Calculated properties

Hg2Mg2Sr (space group I4/mmm, #139) | PET-OMat-S (machine-learned potential) | elastic constant C11 36.90 GPa | elastic constant C12 38.96 GPa | elastic constant C13 27.02 GPa | elastic constant C33 67.03 GPa | elastic constant C44 18.89 GPa
MnFe3Pb4 (space group R3) | PBEsol | net moment 1.27 μB/atom
C4H10S (space group P1, #1) | LDA | mean electron mass 1.03 m_e
VZrHf2N4 (space group Pmmm, #47), on the lattice of Hf2ZrTiN4 | HSE06 | calculated band gap 0.00 eV
AgCSe3 (space group R-3c, #167) | r2SCAN | density 5.307 g/cm³ | mean distance to the nearest neighbour 2.027 Å | lattice constant a 6.176 Å | lattice constant c 20.27 Å | mean distance from the Se site to its first shell of neighbours 1.846 Å
NbZr2Hf2N5 (space group R-3m, #166), on the lattice of Hf2Ti2NbN5 | r2SCAN | mean distance to the nearest neighbour 2.185 Å | mean distance from the Zr site to its 6 nearest neighbours 2.227 Å
CoTa2 (space group I4/mcm, #140), +0.8% uniaxial strain along [001] | EAM (force field) | volume 15.8 Å³/atom; vs lab value: unstrained CoTa2 (I4/mcm): volume 15.49 Å³/atom (diffraction)
VS (space group Pnma), -0.8% uniaxial strain along [100] | SCAN+rVV10 | calculated band gap 0.00 eV
KAuCdS2 (space group P2/c), on the lattice of KAuCdSe2 | r2SCAN | shear modulus (Hill average) 6.88 GPa | Young's modulus (Hill average) 17.68 GPa | Poisson's ratio (Hill average) 0.285 | longitudinal speed of sound in a polycrystal 2.197 km/s | transverse speed of sound in a polycrystal 1.204 km/s
Cr2Co (space group Fd-3m) | r2SCAN (remark: doubtful: a missing or small moment may come from starting with too little spin, or none) | volume 11.1 Å³/atom
CrNi2S4 (space group P-1), on the lattice of CrV2S4 | PBEsol | density of states within about 0.4 eV of the Fermi level 0.679 states/eV per atom | largest spin moment on one atom 1.857 μB
Nb5Co2 (space group I4/mmm) | HSE06 | calculated band gap 0.00 eV
LiPt2 (space group Fd-3m, #227) | r2SCAN+SOC | density of states within about 0.2 eV of the Fermi level 0.408 states/eV per atom
In6Pd2Ni2Ca (space group Amm2, #38) | HSE06 | calculated band gap 0.00 eV
MnLuLi2Se4 (space group P2/m, #10) | r2SCAN | density 5.649 g/cm³ | mean distance to the nearest neighbour 2.689 Å | lattice constant a 6.654 Å | lattice constant b 3.875 Å | lattice constant c 6.747 Å | β of the conventional cell 109.0 °
VTlF8 (space group Amm2, #38) | PBEsol | volume 13.5 Å³/atom
Hf3Ge2 (space group P4/mbm, #127), at 10 GPa | PBEsol | density of states within about 0.2 eV of the Fermi level 0.647 states/eV per atom
tetragonal PtS, +1.5% biaxial strain in the (001) plane | GFN1-xTB (tight binding) (remark: doubtful: it relaxed to a cell whose proportions differ from the given one's by over 8%) | volume 18.9 Å³/atom; vs lab value: unstrained PtS (P42/mmc): volume 18.36 Å³/atom (diffraction)
Al5PAs3Sb (space group C222, #21), C2 order with 40% unlike pairs | PBEsol (remark: doubtful) | mean electronic relative permittivity 9.924 | long-wavelength refractive index (mean over directions) 3.150
TaHf3SiGe (space group Ama2, #40) | PET-OMat-S (machine-learned potential) | transverse speed of sound in a polycrystal 2.829 km/s | elastic Debye temperature 353.5 K
Ga3BN3P (space group Cm, #8), at 9 GPa | BEEF-vdW | volume 11.6 Å³/atom
GaPtW4S8 (space group F-43m, #216) | r2SCAN (remark: doubtful: the average over energy may be far from the value at the Fermi level itself, and can even change the other way) | density of states within about 0.4 eV of the Fermi level 0.429 states/eV per atom
NiMo5 (space group C2/m, #12) | HSE12s | calculated band gap 0.00 eV
Zn2HgBe2Te5 (space group I-4m2, #119) | r2SCAN0 | calculated band gap 2.95 eV
Lu5Sb3S (space group P63/mcm) | r2SCAN | density of states within about 0.4 eV of the Fermi level 0.542 states/eV per atom
Cs3MoO3Cl3 (space group R3) | r2SCAN | calculated smallest direct gap 3.700 eV
Y6O3N2 (space group C2/m), on the lattice of Sc6O3N2 | PBEsol | calculated band gap 0.00 eV
C27H22N2O (space group P-1, #2), at 2 GPa | PET-MAD-S 1.6+D3(BJ) (machine-learned potential) | volume 7.9 Å³/atom; vs lab value: C27H22N2O (P-1) at ambient pressure: volume 9.21 Å³/atom (110 K, diffraction)
Ba2SnOS3 (space group Immm) | HSE06 | calculated band gap 1.63 eV
BaPbTiNbO6 (space group I4/mmm), at 4.5 GPa | PET-OMat-S (machine-learned potential) | volume 13.2 Å³/atom
La4H11F (space group Cm) | AM05 (remark: doubtful: it includes the strain energy of another functional's geometry) | energy of formation -0.84 eV/atom
HfPtO4 (space group Cmmm), started as Cmmm | r2SCAN+D3(BJ) (remark: doubtful) | mean electron mass 0.40 m_e